Calculated properties

1. TcVO4 (I41md): r2SCAN largest atomic moment 1.50 μB, magnetisation 0.00 T, lead of parallel spins over the best other order -10 meV per magnetic atom
2. Ni3TiP (P4/nmm): r²SCAN+rVV10 density 7.33 g/cm³, energy above competing phases 65 meV/atom, cohesive energy 5.29 eV/atom, states at Fermi level 0.84 per eV per atom
3. NaBO2 (R-3c): r²SCAN+rVV10 volume 11 Å³/atom [measured: volume = 11.08 Å³/atom (diffraction)]
4. AlAgCs2C6 (Imm2): GW (G₀W₀@r²SCAN) calculated band gap 5.4 eV
5. CdNi3O4 (Pm-3n): r2SCAN formation energy -1.0 eV/atom
6. V3O5 (Cmcm): r2SCAN volume 11 Å³/atom [measured: V3O5 (C2/c): volume = 10.17 Å³/atom (diffraction)]
7. double perovskite CuSr2TeO6: HSE06 calculated band gap 3.5 eV
8. TlRbSeO3 (P-3): HSE06 calculated band gap 3.7 eV